DFT results

Q: What does SevenNet-l3i5 (machine-learned potential) give for NdNi4Sn in Cmmm?
A: The shear modulus (Hill average) is 50.83 GPa, the Young's modulus (Hill average) is 134.6 GPa, the Poisson's ratio (Hill average) is 0.324, the longitudinal speed of sound in a polycrystal is 4.748 km/s, the transverse speed of sound in a polycrystal is 2.422 km/s and the elastic Debye temperature is 321.3 K.

Q: What does SevenNet-l3i5 (machine-learned potential) give for PbSnO3 in R-3?
A: The volume is 17.3 Å³/atom.
Measurements on PbSnO3 (Fd-3m) find a volume of 15.39 Å³/atom (diffraction).

Task: estimate the rVV10 result for C28Cl14O6 in P21/c.
Answer: formation energy -0.27 eV/atom

Task: estimate the PET-OMat-S (machine-learned potential) result for Nb2Mo5 in R-3m.
Answer: lowest optical phonon at the zone centre (negative if imaginary) 166.1 cm⁻¹

Task: estimate the PET-OMat-S (machine-learned potential) result for ordered TlGaS1.5Te0.5 in Pm (remark: doubtful: it relaxed to a cell whose proportions differ from the given one's by over 8%).
Answer: bulk modulus 20 GPa

Task: estimate the hybrid DFT (HSE06) result for BeNaAgSiSe4 in C2.
Answer: energy relative to the I-4 order with 100% unlike pairs 35.51 meV/atom

Q: What does DFT (r2SCAN) give for VAu2 in P6/mmm (remark: not the ground state; doubtful)?
A: The density of states within about 0.2 eV of the Fermi level is 0.597 states/eV per atom, the mean Fermi velocity is 3.446 10⁵ m/s, the shear modulus (Hill average) is 46.12 GPa, the Young's modulus (Hill average) is 127.8 GPa, the elastic constant C11 is 276.0 GPa and the elastic constant C12 is 201.6 GPa.

Task: estimate the PET-OMat-S (machine-learned potential) result for ordered Ba0.5Ca0.5Pb2 in Pnma (+3% biaxial strain in the (010) plane).
Answer: volume 36.0 Å³/atom

Task: estimate the DFT (r2SCAN) result for Co4Cu3 in I4/mmm (on the lattice of Co4Pd3).
Answer: density of states within about 0.2 eV of the Fermi level 0.641 states/eV per atom, spin polarisation near the Fermi level -60.84 % and largest spin moment on one atom 1.888 μB

Task: estimate the rev-vdW-DF2 result for ordered TaSe0.25S2.75 in Pm (+2% biaxial strain in the (010) plane).
Answer: volume 19.5 Å³/atom

Q: What does mBJ give for Sc2Se2Te in Immm (+1% biaxial strain in the (001) plane, other dimensions held)?
A: The hole mass (harmonic mean over directions) is 0.303 m_e.

Q: What does mBEEF give for Ru4FeAl3 in P4/mmm?
A: The density of states within about 0.4 eV of the Fermi level is 0.580 states/eV per atom and the largest spin moment on one atom is 2.581 μB.

Task: estimate the hybrid DFT (HSE06) result for PdAuGa2 in P4/mmm.
Answer: density of states within about 0.2 eV of the Fermi level 0.227 states/eV per atom, shear modulus (Hill average) 16.58 GPa, Young's modulus (Hill average) 47.65 GPa, elastic constant C11 143.5 GPa, elastic constant C12 114.4 GPa and elastic constant C13 117.2 GPa

Task: estimate the hybrid DFT (HSE06) result for ordered Ta0.5Nb0.5W3 in P4/mmm.
Answer: elastic constant C33 507.4 GPa, elastic constant C44 110.9 GPa, Poisson's ratio (Hill average) 0.310, longitudinal speed of sound in a polycrystal 5.154 km/s, transverse speed of sound in a polycrystal 2.703 km/s and elastic Debye temperature 355.6 K

Q: What does DFT (PBEsol) give for V2Fe in I4/mmm (on the lattice of V2Ru)?
A: The bulk modulus is 137 GPa.

Task: estimate the DD-r2SCANH result for BeZnGe2N4 in Aem2.
Answer: calculated band gap 3.87 eV

Q: What does SevenNet-0 (machine-learned potential) give for MgTiAu4 in Cmmm?
A: The volume is 17.7 Å³/atom.

Task: estimate the r2SCANh result for InGa6P4Sb3 in Cm (+0.5% uniaxial strain along [010]).
Answer: calculated smallest direct gap 0.853 eV and median energy of the optical transitions 4.350 eV

Task: estimate the DFT-LDA result for C5H8S3 in C2/c.
Answer: electron effective mass 2.28 m_e

Task: estimate the hybrid DFT (HSE06) result for RbCrVCl6 in P-31c (+0.5% biaxial strain in the (0001) plane).
Answer: calculated band gap 2.05 eV

Q: What does DFT (PBEsol) give for K5AuBi2 in R-3m?
A: The elastic constant C33 is 39.68 GPa, the elastic constant C44 is 1.74 GPa and the Poisson's ratio (Hill average) is 0.348.

Task: estimate the DFT (PBEsol) result for CaLaIrZn in Amm2 (remark: without LO-TO splitting).
Answer: highest zone-center phonon 200 cm-1

Task: estimate the DFT (PBEsol) result for ScHfIn in P4/nmm.
Answer: volume 22.8 Å³/atom

Task: estimate the DFT-LDA result for FeIr4In3 in P4/mmm (-1.2% biaxial strain in the (001) plane) (remark: doubtful).
Answer: magnetocrystalline anisotropy (positive for an easy axis) 0.639 meV/atom and magnetocrystalline anisotropy per volume (positive for an easy axis) 6.725 MJ/m³